Calculated properties

We ran HSE06 on Cd2SiO4 (cadmium orthosilicate) (C2/m) and found that its lowest Γ-point phonon frequency excluding acoustic modes (imaginary reported as negative) is 59.96 cm^-1.
When GaAlIn2B2P6 (P1) is calculated with PBEsol, the lowest Γ-point phonon frequency excluding acoustic modes (imaginary reported as negative) is 73.82 cm^-1.
We ran GFN1-xTB (tight binding) on Ru (ruthenium) (uniaxial strain ∥ [11-20]: +3%) and found that its lowest Γ-point phonon frequency excluding acoustic modes (imaginary reported as negative) is 150.3 cm^-1.
We ran PBEsol on FeHfBa2O6 (Fm-3m) (remark: doubtful) and found that its lowest Γ-point phonon frequency excluding acoustic modes (imaginary reported as negative) is 130.7 cm^-1.
We ran r2SCAN on MoCdF6 (R-3) and found that its lowest Γ-point phonon frequency excluding acoustic modes (imaginary reported as negative) is 100.4 cm^-1.
We ran SevenNet-l3i5 (machine-learned potential) on MoTa7 (Cmmm) and found that its lowest Γ-point phonon frequency excluding acoustic modes (imaginary reported as negative) is 75.10 cm^-1.
When Al3Ti2 (P4/m) is calculated with HSE06, the lowest Γ-point phonon frequency excluding acoustic modes (imaginary reported as negative) is 198.7 cm^-1.
When Ag5LaF8 (I-4m2) is calculated with HSE06, the lowest Γ-point phonon frequency excluding acoustic modes (imaginary reported as negative) is 10.93 cm^-1.
When Bi2O2Se (bismuth oxyselenide) (I4/mmm) is calculated with PBEsol, the lowest Γ-point phonon frequency excluding acoustic modes (imaginary reported as negative) is 53.48 cm^-1, the average κ_L at 300 K is 2.639 W/m·K, the κ_L (⊥ c, 300 K) is 3.187 W/m·K, the lattice contribution to the c-axis thermal conductivity at 300 K is 1.542 W/m·K and the Tr(κ_L)/3 at 300 K with zero isotopic mass variance is 2.658 W/m·K. As measured, Bi2O2Se (I4/mmm) has a thermal conductivity of 1 W/(m K) (polycrystal, 295 K, measured total), a thermal conductivity of 1.74 W/(m K) (single crystal, in the basal plane, 300 K, frequency-domain thermoreflectance) and a thermal conductivity of 0.92 W/(m K) (single crystal, along c, 300 K, frequency-domain thermoreflectance).
We ran SevenNet-0 (machine-learned potential) on AlZnNi (P42/mmc) and found that its lowest Γ-point phonon frequency excluding acoustic modes (imaginary reported as negative) is 56.69 cm^-1.
We ran HSE06 on Zr4Si2CN (P-3m1) (-2.25% biaxial strain in the (0001) plane) and found that its lowest Γ-point phonon frequency excluding acoustic modes (imaginary reported as negative) is 88.49 cm^-1.
We ran r2SCAN on ScKRbF5 (Pmmm) (cell parameters taken from RbKAlF5) and found that its lowest Γ-point phonon frequency excluding acoustic modes (imaginary reported as negative) is -120.5 cm^-1, its average high-frequency dielectric constant is 2.030 and its mean long-wavelength refractive index is 1.425.
When TiCaBaSe4 (P4/nbm) is calculated with r2SCAN, the lowest Γ-point phonon frequency excluding acoustic modes (imaginary reported as negative) is 39.95 cm^-1, the average high-frequency dielectric constant is 4.345, the mean long-wavelength refractive index is 2.084 and the birefringence Δn (n_e − n_o) is -0.090.
When karrooite (magnesium dititanate) (Cmcm) is calculated with rigid-ion Morse (force field), the lowest Γ-point phonon frequency excluding acoustic modes (imaginary reported as negative) is 103.0 cm^-1.
When HgMgO2 (R-3m) is calculated with r2SCAN, the lowest Γ-point phonon frequency excluding acoustic modes (imaginary reported as negative) is 129.5 cm^-1.
When Ti4InSiN2 (P-6m2) is calculated with HSE06, the lowest Γ-point phonon frequency excluding acoustic modes (imaginary reported as negative) is 82.81 cm^-1.
When Mn5Mo (C2/m) is calculated with PBEsol, the lowest Γ-point phonon frequency excluding acoustic modes (imaginary reported as negative) is 140.3 cm^-1.
We ran r2SCAN on VNi (P4/mmm) and found that its lowest Γ-point phonon frequency excluding acoustic modes (imaginary reported as negative) is 206.6 cm^-1.
When Ti3PtN (Pm-3m) is calculated with r2SCAN, the lowest Γ-point phonon frequency excluding acoustic modes (imaginary reported as negative) is 114.7 cm^-1.
When Pt4AlGa3Ge4 (P-43m) (+2% uniaxial strain along [001]) is calculated with r2SCAN, the lowest Γ-point phonon frequency excluding acoustic modes (imaginary reported as negative) is 81.70 cm^-1.
When In3V2HfTi6 (Cmmm) is calculated with PET-OMat-S (machine-learned potential), the lowest Γ-point phonon frequency excluding acoustic modes (imaginary reported as negative) is 48.12 cm^-1.
We ran r2SCAN on CoRu7 (Fm-3m) and found that its lowest Γ-point phonon frequency excluding acoustic modes (imaginary reported as negative) is 100.0 cm^-1.
When CuScMg2 (I4/mmm) is calculated with PBEsol, the lowest Γ-point phonon frequency excluding acoustic modes (imaginary reported as negative) is 68.64 cm^-1, the ρ_ph(300 K) in the ab plane is 21.61 μΩ·cm, the phonon-limited resistivity along the c axis at 300 K is 21.79 μΩ·cm, the e-ph coupling constant is 0.384 and the electronic MFP λ_e (T = 300 K) is 5.852 nm.
When LuWO4 (P2/c) (+2.4% biaxial strain in the (010) plane, other dimensions held) is calculated with PBEsol, the lowest Γ-point phonon frequency excluding acoustic modes (imaginary reported as negative) is 62.71 cm^-1.
When Sn2Al3RuZr3 (P-62m) is calculated with PBEsol, the lowest Γ-point phonon frequency excluding acoustic modes (imaginary reported as negative) is 98.36 cm^-1, the ρ_ph(300 K) in the ab plane is 82.61 μΩ·cm, the phonon-limited resistivity along the c axis at 300 K is 89.00 μΩ·cm, the e-ph coupling constant is 0.585 and the electronic MFP λ_e (T = 300 K) is 2.864 nm.
When OsSr2O6 (P-3) is calculated with PBEsol, the lowest Γ-point phonon frequency excluding acoustic modes (imaginary reported as negative) is 102.4 cm^-1.
We ran r²SCAN+D3(BJ) on AgNCO (P21/m) (-1% biaxial strain in the (001) plane) and found that its lowest Γ-point phonon frequency excluding acoustic modes (imaginary reported as negative) is 29.26 cm^-1.
When SrPbNb2O8 (C2/m) is calculated with r2SCAN, the lowest Γ-point phonon frequency excluding acoustic modes (imaginary reported as negative) is 61.16 cm^-1.
When AuTi2H2 (I4/mmm) is calculated with r2SCAN, the lowest Γ-point phonon frequency excluding acoustic modes (imaginary reported as negative) is 133.3 cm^-1.
When Pt2FeCr (I-4m2) is calculated with r2SCAN, the lowest Γ-point phonon frequency excluding acoustic modes (imaginary reported as negative) is 127.5 cm^-1.
When GaAlTa8Ge2 (P422) (ε_biax = -2.4% in the (001) plane) is calculated with PBEsol, the lowest Γ-point phonon frequency excluding acoustic modes (imaginary reported as negative) is 90.35 cm^-1.
When VGe (P213) is calculated with MACE-MPA-0 (machine-learned potential), the lowest Γ-point phonon frequency excluding acoustic modes (imaginary reported as negative) is 98.02 cm^-1.